Calculations on scheelite-type CaWO₄ with r2SCAN+U yield a D_calc of 6.13 g/cm^3 and a signed distance to the hull of all other phases (positive above) of -127 meV per atom. Experimentally, it has a density of 6.119 g/cm³ (scheelite, single crystal, 298 K). Calculations on ilmenite-type MgGeO3 (space group R-3) with HSE06+D3 yield a calculated smallest valence-to-conduction band separation at the same k-point of 6.38 eV, a calculated Eg^SOC of 6.25 eV, a D_calc of 5.09 g/cm^3 and a signed distance to the hull of all other phases (positive above) of -3 meV per atom. In experiments on it, the density is 4.97 g/cm³ (ilmenite). In experiments on MgGeO3 (Pbca), the optical gap is 5.68 eV (polycrystal, 295 K, diffuse reflectance). Calculations on TiMo5 (space group C2/m) with r2SCAN+D4 yield a principal plasma energy ratio ħω_p,mid/ħω_p,max of 0.96 and a fraction of incident solar radiation absorbed by a flat surface of 33 %. With GGA-PBEsol, we obtain for tetragonal TbCoGa₅ (space group P4/mmm) a B0 of 99 GPa. With r²SCAN, we obtain for orthorhombic ScZrGe₄ (space group Pmmn) a shear modulus G of 72 GPa and a Young's modulus of 175 GPa. With r²SCAN, we obtain for BaTm2NiO5 (space group Immm) an energy of the first peak relative to the first inflection point of 5.6 eV. With r2SCAN+rVV10, we obtain for rhombohedral As₄SeS₂ (space group R-3m) a D_calc of 4.82 g/cm^3, a signed distance to the hull of all other phases (positive above) of 90 meV per atom, a cohesive energy Ec of 3.05 eV/atom and a D(EF) of 0.02 per eV per atom. Calculations on orthorhombic MgPt₃O₆ (space group Cmmm) with Slack's formula on r2SCAN's elastic constants yield a phonon thermal conductivity at T = 300 K (Slack model) of 5.6 W/mK. With DD-r2SCANH with spin-orbit coupling, we obtain for Cu2ZnSiTe4 (space group I-4) a calculated band gap Eg of 1.02 eV. When Cu2ZnSiTe4 (stannite, I-42m) is measured, the band gap is 1.47 eV (300 K, direct). With HSE06 with spin-orbit coupling where it matters, at 300 K, we obtain for AgAl3As2Se2 (space group P-4m2) a density of states effective mass of holes calculated with the HSE06 hybrid functional of 0.84 m_e. Calculations on the (11-20) surface of BaNiO3 (space group P63cm) (no spin) with r²SCAN yield an ionization potential (IP) of 3.89 eV. Calculations on rhombohedral Ti₅CN₄ (space group R-3m) with r²SCAN yield an average interband ε2 from 800 to 2500 nm of 11.6, an average 700–1350 nm optical absorption per particle volume for a small spherical nanoparticle in water of 4.0 μm² per μm³ and an average 400–700 nm optical absorption per particle volume for a small spherical nanoparticle in water of 31.5 μm² per μm³. With AMSET without the carriers' screening of phonons (r2SCAN's bands fitted to HSE06's, with spin-orbit coupling), we obtain for AgCd2GaSe2S2 (space group Cm) a POP share of the total electron scattering rate at 600 K (pure crystal) of 95 %, a best-to-worst-axis S²σ ratio at 600 K from AMSET, at the electron concentration that maximizes the best-axis S²σ of 1.8, a (S²σ)_max along the best-performing axis (n-type, T = 600 K, AMSET) of 5.0 μW/(cm K²), a σ (AMSET, ne = 10¹⁹ cm⁻³, T = 600 K) of 104 S/cm and a μn from AMSET at 600 K and 10¹⁹ electrons/cm³ of 65 cm²/Vs. With r²SCAN, we obtain for Sc4N3 (space group R-3m) a cell volume per atom of 13.4 A^3/atom. Calculations on cubic Ni₃Ga₇ (space group Im-3m) with GGA-PBEsol yield a net spin moment of 0.00 Bohr magnetons per atom. Calculations on rutile SnO₂ (space group P4₂/mnm) with r2SCAN with independent particles and HSE06's gap, at 589 nm yield a birefringence at 589 nm (if below the direct band gap) of 0.073 and a real part of the refractive index at 589 nm (provided the direct gap exceeds the photon energy) of 1.98. Calculations on trigonal CaBe₂As₂ (space group P-3m1) with HSE yield a calculated band gap Eg of 1.25 eV. Calculations on RhPSe (space group P213) with r2SCAN+rVV10 yield a shear modulus G of 106 GPa and a Young's modulus of 263 GPa. Calculations on orthorhombic Ba₂PbBi₂ (space group Immm) with r2SCAN, with independent particles yield a 193 nm k value of the film of 1.73 and a film refractive index at 193 nm of 0.93. With r²SCAN, we obtain for the (401) surface of ScZr5N4 (space group C2/m) a work function Φ of 3.43 eV. Calculations on Laves phase KBi₂ with GGA-PBEsol yield a resistivity of a square wire of width 8 nm at 300 K, including spin-orbit coupling of 69.8 μΩ-cm. Calculations on Y3AlSe6 (space group Cmc21) with DD-r2SCANH with spin-orbit coupling yield a calculated band gap Eg of 2.95 eV. Calculations on BaSr2Y2Cu2PtO10 (space group C2/m) (temperature: 300, grain: 50) with r2SCAN+U (remark: without scattering by spins) yield a lattice thermal conductivity along the most conductive direction at 300 K (BTE, r2SCAN+U) of 1.71 W/mK, a r2SCAN+U BTE mean phonon thermal conductivity at 300 K neglecting phonon-isotope scattering of 1.57 W/mK, a BTE-calculated LTC along the a axis at 300 K using r2SCAN+U of 1.47 W/mK, a κ_lat,b (300 K, BTE, r²SCAN+U) of 1.71 W/mK and a phonon thermal conductivity in the c direction at 300 K from the BTE with r2SCAN+U force constants of 1.64 W/mK. Calculations on orthorhombic FeB₄ (space group Pnnm) with r²SCAN yield a shear modulus G of 206 GPa and a Young's modulus of 498 GPa.